Benchmark for RbLiN2H4S2O6 (P-1)

### Volume
| source | value | notes |
|---|---|---|
| DFT-r2SCAN | 12.02 Å³/atom | calculated |
| experiment | 12.10 Å³/atom | diffraction |